Compound	Symmetry	System	Method	Remark	Result	observed
CrIr7	Fm-3m	+3% biaxial strain in the (111) plane, other dimensions held	DFT (PBEsol)	-	mean distance to the nearest neighbour 2.721 Å; shortest distance from Cr to its first shell of neighbours 2.721 Å; longest distance from Cr to its first shell of neighbours 2.775 Å	-
Ni₅Al	P4/mmm, tetragonal	-	DFT-LDA	-	density of states within about 0.2 eV of the Fermi level 1.215 states/eV per atom; spin polarisation near the Fermi level -23.86 %; largest spin moment on one atom 0.409 μB	-
Cu2HgAl2S5	Cm	-	DFT (PBEsol)	-	electron effective mass 0.17 m_e	-
HfMnO4	P21/c	-	MACE-MPA-0 (machine-learned potential)	without LO-TO splitting	highest zone-center phonon 737 cm-1	-
germanium disulphide	P4₁2₁2, tetragonal	-	DFT (r2SCAN)	-	hole mass (harmonic mean over directions) 0.859 m_e	-
CsCuF6	R-3	+1.5% biaxial strain in the (10-10) plane, other dimensions held	AM05	-	calculated band gap 0.7 eV	-
Zr4C2SbS	P-6m2	-	SevenNet-l3i5 (machine-learned potential)	-	lowest optical phonon at the zone centre (negative if imaginary) 67.34 cm⁻¹	-
Zr₃GeO₈	I4̄2m, tetragonal	sheared by +2.4% between the [001] and [110] axes	DFT (r2SCAN)	-	energy relative to the unstrained cell 0.605 meV/atom; shear stress 0.739 GPa	-
Cu2Al3	P-3m1	+0.8% uniaxial strain along [1-100]	HSE12	-	density of states within about 0.2 eV of the Fermi level 0.168 states/eV per atom	-
AuCd₄	I4/mmm, tetragonal	-	vdW-DF3-opt2	-	density of states within about 0.2 eV of the Fermi level 0.376 states/eV per atom	-
Sr₃SiH₂	Cmcm, orthorhombic	-	DFT (r2SCAN)	-	volume 25 Å³/atom	-
CdFeC₂O₆	R3̄, rhombohedral	-	DFT (r2SCAN)	-	volume 11 Å³/atom	-
Cd₃SbCl₃	Pm, monoclinic	-	DFT (PBEsol)	-	calculated smallest direct gap 0.529 eV	-
Zr₄S₂Se₅Te	P3m1, trigonal	+1.5% isotropic strain within the (0001) plane	DFT-LDA	doubtful	density of states within about 0.4 eV of the Fermi level 0.270 states/eV per atom	-
Mn₄CuC₂As	P6̄m2, hexagonal	-	DFT (r2SCAN)	-	density of states within about 0.2 eV of the Fermi level 0.392 states/eV per atom; spin polarisation near the Fermi level -19.75 %; shear modulus (Hill average) 66.67 GPa; Young's modulus (Hill average) 171.9 GPa; elastic constant C11 253.3 GPa; elastic constant C12 117.8 GPa	-
tellurium	Pm3̄m, cubic	P = 1.5 GPa	WC	-	volume 31 Å³/atom	Te (P3121) at ambient pressure: volume = 34.00 Å³/atom (diffraction)
AgCd₂AlTe₄	I4̄2m, tetragonal	-	hybrid DFT (HSE06)	-	calculated smallest direct gap 1.788 eV; shear modulus (Hill average) 16.02 GPa; Young's modulus (Hill average) 42.65 GPa; elastic constant C11 55.79 GPa; elastic constant C12 34.55 GPa; elastic constant C13 35.55 GPa	-
ZrSn₂PtS₈	P3m1, trigonal	uniaxially strained by +1% along [11̄00]	r2SCAN+rVV10	-	volume 22 Å³/atom	-
Mn₅PtCo₆	Cmmm, orthorhombic	-	DFT (r2SCAN)	doubtful	spin polarisation near the Fermi level 8.53 %	-
D022 TiAl3	I4/mmm	-	LAK	-	volume 16 Å³/atom	-
Mn₂₃Si₆	Fm3̄m, cubic	P = 1.5 GPa	DFT (PBEsol)	-	density of states within about 0.4 eV of the Fermi level 1.092 states/eV per atom; spin polarisation near the Fermi level 9.98 %; shear modulus (Hill average) 98.68 GPa; Young's modulus (Hill average) 254.7 GPa; elastic constant C11 300.7 GPa; elastic constant C12 153.9 GPa	-
zinc carbodiimide	R3̄m, rhombohedral	uniaxially strained by +1% along [11̄00]	r2SCAN+rVV10	-	calculated smallest direct gap 3.697 eV	-
Nb₄Ru₄CN₃	P1̄, triclinic	-	hybrid DFT (HSE06)	doubtful: it includes the strain energy of another functional's geometry	energy relative to the I4mm order -7.123 meV/atom	-
Cs2NaLi2Br5	P1	+3% uniaxial strain along [100], other dimensions held	PET-OMAD-S+D3(BJ) (machine-learned potential)	doubtful	energy relative to the unstrained cell 2.216 meV/atom; uniaxial stress, positive in tension 0.769 GPa	-
RhGe2	Fm-3m	-	DFT (r2SCAN)	-	volume 17 Å³/atom	-
strontium aluminum niobate	C2/m, monoclinic	-	hybrid DFT (HSE06)	doubtful	hole mass (harmonic mean over directions) 1.211 m_e	-
magnesium scandium sulfide	R3̄m, rhombohedral	-	r2SCAN+D3(BJ)	-	formation energy -1.9 eV/atom	-
ZrCu2Sn	P63/mmc	-3.6% biaxial strain in the (0001) plane, other dimensions held	DFT (r2SCAN)	-	density of states within about 0.2 eV of the Fermi level 0.150 states/eV per atom; energy relative to the unstrained cell 52.12 meV/atom; mean in-plane stress, positive in tension -14.72 GPa	-
NaPbCoH₆	F4̄3m, cubic	-	vdW-DF-C09	-	calculated smallest direct gap 1.148 eV	-
Cu2CdHfSe4	P1	-	DFT (r2SCAN)	-	formation energy -0.7 eV/atom	-
MoCr₄In	F4̄3m, cubic	fixed MoCr₄Al cell	DFT-LDA	-	density of states within about 0.2 eV of the Fermi level 0.693 states/eV per atom	-
Co₂AlSi	Fm3̄m, cubic	ferromagnetic	DFT (PBEsol)	-	magnetic moment 0.3 μB/atom	-